According to PBEsol+D3(BJ), the (110) surface of BaMgH4 (Cmcm, No. 63) (3.9 Å slab) has a calculated band gap of 2.79 eV.
According to HSE06+D3, a sheet of WSTe (Pmma) (2 layers) has a calculated band gap of 1.64 eV.
At the PBEsol level, MoW2Ni3P3 (Amm2) shows a calculated band gap of 0.00 eV.
According to TASK, the (010) surface of CsVO3 (Pbcm, No. 57) (12.1 Å slab) has a calculated band gap of 3.72 eV. When bulk CsVO3 (Pbcm) is measured, the optical gap is 3.4 eV (approximate absorption edge).
At the PBEsol level, the (001) surface of Hf2VC3 (I4/mmm, No. 139) (13.3 Å slab) shows a calculated band gap of 0.00 eV.
According to HSE06, Zr6AuAg (I4/mmm, No. 139) has a calculated band gap of 0.00 eV.
At the HISS level, the (11-20) surface of Sr2NiCu (R3m, No. 160) (6.2 Å slab) shows a calculated band gap of 0.00 eV.
At the HSE06 level, the (001) surface of HfGaAl (P4/nmm, No. 129) (14.0 Å slab) shows a calculated band gap of 0.00 eV.
According to HISS, a sheet of TaWO4 (Cm) (1 layer) has a calculated band gap of 0.00 eV.
At the HISS level, a (110) film of Mg2Sc2MnS6 (slab thickness of about 10 Å, surface indexed in the ordered cell) shows a calculated band gap of 2.88 eV.
According to HISS, AgH3NBr (P21/m, No. 11) has a calculated band gap of 4.40 eV.
At the HSE06 level, the (110) surface of TaCoCuAl (P4mm, No. 99) (9.9 Å slab) shows a calculated band gap of 0.00 eV.
At the HSE06 level, the (110) surface of CrTaC2 (P4/mmm) (4.3 Å film) shows a calculated band gap of 0.00 eV.
At the PBEsol level, the (110) surface of Ta4NbMo5 (P4/mmm) (6.8 Å film) shows a calculated band gap of 0.00 eV.
According to r²SCAN, Ni6AuAg3Sn2 (P3m1, No. 156) has a calculated band gap of 0.00 eV.
At the GW (G₀W₀@HSE06) level, Zn3Cd2HgTe6 (Cm, No. 8) shows a calculated band gap of 1.70 eV.
At the PBEsol level, Ti3MoN2 (C2/m) shows a calculated band gap of 0.00 eV.
At the HSE06 level, a (001) film of CoNi2 (about 10 Å thick, with Ru for the outermost Ni) shows a calculated band gap of 0.00 eV.
According to HSE12s, the (001) surface of orthorhombic SrSnO3 (Pnma, No. 62) (5.7 Å slab) has a calculated band gap of 3.84 eV. In the lab, bulk SrSnO3 (Pnma) shows a band gap of 4.16 eV.
According to PBEsol, the (100) surface of BaZrN2 (P4/nmm, No. 129) (4.1 Å slab) has a calculated band gap of 1.47 eV. In experiments on bulk BaZrN2 (P4/nmm), the band gap is 1.97 eV (polycrystal, optical absorption edge).
According to r²SCAN, ordered Pb2CdTe2.5Se0.5 (C2/m, No. 12) has a calculated band gap of 0.21 eV.
At the LDA level, a sheet of Mo4ReS9Te (Cm, No. 8) (1 layer thick) shows a calculated band gap of 0.00 eV.
According to HSE06, the (010) surface of K2HSBr (P21/m) (12.0 Å film) has a calculated band gap of 4.07 eV.
At the PBEsol+D3(BJ) level, a sheet of SrS2O6 (R3, No. 146) (4L) (remark: doubtful: the cells may differ in a second way, such as a distortion that only some of them made, so their differences needn't come from the stated change) shows a calculated band gap of 5.68 eV.
At the r2SCAN+rVV10 level, the (100) surface of CaWO4 (I41/amd, No. 141) (7.4 Å slab) shows a calculated band gap of 4.99 eV.
According to LDA, Hf5TiSn2Ge (Amm2, No. 38) has a calculated band gap of 0.00 eV.
At the HSE06 level, Y3Pd2Ga (P4/mmm) shows a calculated band gap of 0.00 eV.
According to HSE06, YVGe (P4/nmm, No. 129) has a calculated band gap of 0.00 eV.
At the SCAN+rVV10 level, the (110) surface of Ag9Cu (P4/m, No. 83) (13.5 Å slab) shows a calculated band gap of 0.00 eV.
According to r2SCAN+rVV10, HfMoSn2Se8 (C2/m, No. 12) has a calculated band gap of 0.00 eV.
At the HSEsol level, the (101) surface of rutile SnO2 (P42/mnm) (13.3 Å film) shows a calculated band gap of 2.25 eV. Measurements on SnO2 (P42/mnm) find a band gap of 3.6 eV (n-type).
At the vdW-DF-cx level, the (010) surface of ordered Sc0.6Ga0.2Al0.2N (Imm2, No. 44) (6.6 Å slab) shows a calculated band gap of 0.85 eV.